Task: estimate the HSE06 result for barium zinc fluoride (Cmc2$_1$, no. 36).
Answer: ε$_s$ 13.1

Q: What does r2SCAN give for barium magnesium fluoride (Cmc2$_1$, no. 36)?
A: The ε$_s$ is 10.6.
Experiment gives BaMgF4 (Cmc21) a static permittivity of 10 (film).

Task: estimate the HSE06+D3 result for melilite-type dicalcium magnesium disilicate.
Answer: ε$_s$ 10.2
As measured, it has a static permittivity of 11.7 (in the basal plane, 295 K, capacitance).

Q: What does HSE06+D3 give for ilmenite-type magnesium metatitanate?
A: The ε$_s$ is 16.8.
When MgTiO3 (R-3) is measured, the static permittivity is 17.

Task: estimate the r2SCANh result for barite (barium sulfate).
Answer: ε$_s$ 10.7
Measurements on it find a static permittivity of 7.3 (barite, powder, mineral filler grade).

Q: What does BLYP give for orthorhombic LaGaO3 (Pnma)?
A: The ε$_s$ is 32.6.
In experiments on it, the static permittivity is 25 (orthorhombic, at 1 MHz).

Q: What does RPBE give for clinopyroxene calcium magnesium metasilicate?
A: The ε$_s$ is 9.2.
In the lab, it shows a static permittivity of 10 (diopside).

Task: estimate the revPBE+D3 result for holmium orthoferrite perovskite.
Answer: ε$_s$ 46.2

Task: estimate the r2SCAN+rVV10 result for cristobalite-type boron phosphate (I-4, no. 82).
Answer: ε$_s$ 4.8

Q: What does HSE06 give for Ba3MgTa2O9 (P-3m1)?
A: The ε$_s$ is 29.0.
In the lab, Ba3MgTa2O9 (P-3m1) shows a static permittivity of 25 (polycrystal, microwave permittivity).

Task: estimate the PBEsol result for double perovskite barium magnesium tungstate (Fm-3m, no. 225).
Answer: ε$_s$ 22.3
Experimentally, it has a static permittivity of 19 (complex perovskite, at microwave frequency).

Q: What does RPBE give for double perovskite strontium aluminum niobate?
A: The ε$_s$ is 35.1.
Measurements on it find a static permittivity of 18.7 (polycrystal, 90 K, capacitance bridge).

Task: estimate the BLYP result for Dy3Ga5O12 (Ia-3d).
Answer: ε$_s$ 15.2
In the lab, it shows a static permittivity of 12.36 (two-terminal capacitance at 1 MHz).

Task: estimate the B3LYP result for α-tin(II) sulfide (Pnma, no. 62).
Answer: ε$_s$ 12.6
Experimentally, it has a static permittivity of 32 (orthorhombic, distorted NaCl).

Task: estimate the r2SCAN+D4 result for double perovskite Ca$_2$AlNbO$_6$.
Answer: ε$_s$ 22.9
Measurements on it find a static permittivity of 27 (ceramic, at 7.02 GHz).

Task: estimate the HSE06 result for 1T-zirconium(IV) sulfide (P-3m1, no. 164).
Answer: ε$_s$ 25.6
When ZrS2 (P-3m1) is measured, the static permittivity is 34.5 (CdI2 type, in the basal plane, 298 K, from oscillator fit to reflectance, infrared reflectance).

Q: What does HSEsol give for B1 rubidium fluoride?
A: The ε$_s$ is 6.6.
In experiments on it, the static permittivity is 6.5 (NaCl structure, 300 K, 500 Hz to 20 MHz).

Q: What does r2SCAN give for γ-cuprous iodide (F-43m, no. 216)?
A: The ε$_s$ is 7.0.
In experiments on CuI (F-43m), the static permittivity is 6.5 (experimental value quoted from Hanson et al.).

Task: estimate the revPBE result for fluorite-type lead difluoride.
Answer: ε$_s$ 51.5
When PbF2 (Fm-3m) is measured, the static permittivity is 29.3 (cubic, temperature doubtful, printed as about 20 K).

Q: What does RPBE give for cubic perovskite rubidium cobalt fluoride?
A: The ε$_s$ is 10.2.
As measured, it has a static permittivity of 6.32 (infrared reflectivity fit).

Q: What does BLYP give for barium azide (P2$_1$/m, no. 11)?
A: The ε$_s$ is 8.3.
As measured, Ba(N3)2 (P21/m) has a static permittivity of 7.7.

Task: estimate the PBE0 result for thenardite (anhydrous sodium sulfate).
Answer: ε$_s$ 5.8
When it is measured, the static permittivity is 7.9 (298 K).

Task: estimate the revPBE+D3 result for fluorite-type strontium chloride.
Answer: ε$_s$ 7.9
Experiment gives it a static permittivity of 9.19 (298 K).

Task: estimate the LDA result for copper metaborate (I-42d, no. 122).
Answer: ε$_s$ 8.5
When CuB2O4 (I-42d) is measured, the static permittivity is 5.3 (tetragonal, ceramic, 293 K, terahertz time domain spectroscopy).

Q: What does r2SCAN+D3 give for BeAlSiO$_4$(OH) (P2$_1$/c, no. 14)?
A: The ε$_s$ is 6.5.
When it is measured, the static permittivity is 6.64 (a mean over directions, by parallel-plate capacitance, on a single crystal).

Q: What does r2SCAN0 give for monoclinic double perovskite Sr$_2$InNbO$_6$?
A: The ε$_s$ is 23.6.
In the lab, Sr2InNbO6 (phase not stated) shows a static permittivity of 26 (ceramic, microwave frequency).

Task: estimate the r2SCANh result for X2-Y2SiO5 (C2/c).
Answer: ε$_s$ 10.7
As measured, it has a static permittivity of 10.39 (monoclinic, single crystal, along b, 296 K, multi-mode whispering gallery microwave resonator).

Q: What does PBEsol give for Ba$_5$Nb$_4$O$_{15}$ (P-3m1, no. 164)?
A: The ε$_s$ is 64.1.
As measured, it has a static permittivity of 40 (ceramic, microwave frequency).

Q: What does HSE06+D3 give for zinc-blende boron phosphide (F-43m, no. 216)?
A: The ε$_s$ is 8.5.
As measured, BP (F-43m) has a static permittivity of 11.

Q: What does r2SCAN+D3 give for Ba2ZnSi2O7 (C2/c)?
A: The ε$_s$ is 8.8.
Experiment gives it a static permittivity of 7.5 (ceramic, microwave frequency).

Q: What does PBE+D3 give for rutile ZnF2 (P42/mnm)?
A: The ε$_s$ is 8.3.

Task: estimate the r2SCAN result for calcium tungsten oxide (I4$_1$/a, no. 88).
Answer: ε$_s$ 10.3
As measured, it has a static permittivity of 10 (ceramic, microwave frequency, sintered 1150 C).